## PNbS₄ [I-4]
DFT (PBEsol) results
remark: doubtful
elastic tensor component C44: 10.13 GPa
Poisson's ratio (Hill): 0.321
isotropic aggregate V_P: 2.639 km/s
polycrystalline shear wave velocity: 1.354 km/s
Debye temperature Θ_D from the average sound velocity: 155.2 K

## C40 CrSi₂, +3% uniaxial strain along [0001]
DFT (PBEsol) results
V/N: 11.8 Å³/atom
measured: unstrained CrSi2 (P6422): volume 12.02 Å³/atom (diffraction)

## AuSrAs [P6₃/mmc], +1.5% biaxial strain in the (10-10) plane
r2SCAN meta-GGA results
E_strain: 3.924 meV atom⁻¹
mean in-plane normal stress in the tension-positive convention: 1.651 GPa

## Cu₉CeMg₂ [P6₃/mmc], -1% biaxial strain in the (11-20) plane
MACE-MPA-0 (machine-learned potential) results
E_strain: 1.496 meV atom⁻¹
mean in-plane normal stress in the tension-positive convention: -1.603 GPa

## NbCuO₃ [R-3c], -3% uniaxial strain along [11-20]
GLLB-SC results
m_e*: 0.70 m_e

## cubic CsGeI₃ [Pm-3m]
HSE06@PBE results
calculated lowest direct bandgap: 0.918 eV
measured: CsGeI3 (R3m): band gap 1.6 eV

## SrLi₄CS [P-6m2]
DFT (PBEsol) results
remark: doubtful: the gap is so narrow that the bands may be inverted
m_e*: 0.26 m_e

## PtAs₂ [C2/c]
PET-OMat-S (machine-learned potential) results
V/N: 20.6 Å³/atom
measured: PtAs2 (Pa-3): volume 17.70 Å³/atom (diffraction)

## GeO2 [P6322]
HSE06@PBE results
calculated lowest direct bandgap: 5.061 eV
measured: GeO2 (rutile, P42/mnm): band gap 4.68 eV (10 K, optical absorption)

## In₂SiF₆ [Fm-3m]
DFT-LDA results
E_form: -2.67 eV atom⁻¹

## SiGe [P63/mmc]
DFT (PBE) results
E_form: 0.35 eV atom⁻¹

## GaInAl₂Se₆ [P-6m2]
MACE-MPA-0+D3(BJ) (machine-learned potential) results
V/N: 24.1 Å³/atom

## Sc₂F₃Br₃ [R3]
vdW-DF-cx results
V/N: 22.1 Å³/atom

## Bi₂Pt₈Te [P4/mmm], at 4.5 GPa
DFT (PBEsol) results
V/N: 17.6 Å³/atom

## ordered CdSe₀.₅Te₀.₅ [Cm], -2% biaxial strain in the (001) plane
DFT (PBEsol) results
remark: doubtful: the gap is so narrow that the bands may be inverted
m_e*: 0.05 m_e

## Sn₃Mo₂S₁₀ [C2/m], -1.2% uniaxial strain along [010]
rev-vdW-DF2 results
longest Sn bond length in the first coordination shell: 2.616 Å
average Poisson strain: 0.462 %

## Ca₄SbBiO [I4mm]
r2SCAN meta-GGA results
m_e*: 0.24 m_e

## MoVN₂ [R-3m]
MACE-MPA-0 (machine-learned potential) results
elastic tensor component C44: 112.0 GPa
Poisson's ratio (Hill): 0.340
isotropic aggregate V_P: 6.958 km/s
polycrystalline shear wave velocity: 3.423 km/s
Debye temperature Θ_D from the average sound velocity: 541.7 K

## MnFeCo2 [P2/m], +1.2% biaxial strain in the (010) plane
DFT (PBEsol) results
mean Fermi velocity ⟨v_F⟩: 2.435 10⁵ m/s
spin polarization near the Fermi level: 1.46 %
max. atomic spin moment m_s: 2.423 Bohr magnetons
E_strain: 2.948 meV atom⁻¹
mean in-plane normal stress in the tension-positive convention: 3.889 GPa

## B₃PAs₂ [Imm2], +0.8% biaxial strain in the (100) plane
HSE06@PBE results
calculated band gap: 1.74 eV

## Zn₅NiMn₄ [Cmmm]
DFT (PBE) results
DOS near E_F (about ±0.2 eV): 0.577 states/eV per atom
spin polarization near the Fermi level: -56.42 %
max. atomic spin moment m_s: 2.731 Bohr magnetons

## Pd [Cmcm]
WC results
remark: doubtful: it includes the strain energy of another functional's geometry
energy relative to the I4/mmm phase: 121.6 meV atom⁻¹

## ordered W₀.₇₅Mo₀.₂₅S₂ [Pmm2], -1.2% biaxial strain in the (010) plane
GFN1-xTB (tight binding) results
E_strain: 3.525 meV atom⁻¹
mean in-plane normal stress in the tension-positive convention: -2.808 GPa

## V₆As₅P [P-62m], at 6 GPa
r2SCAN meta-GGA results
DOS near E_F (about ±0.4 eV): 0.602 states/eV per atom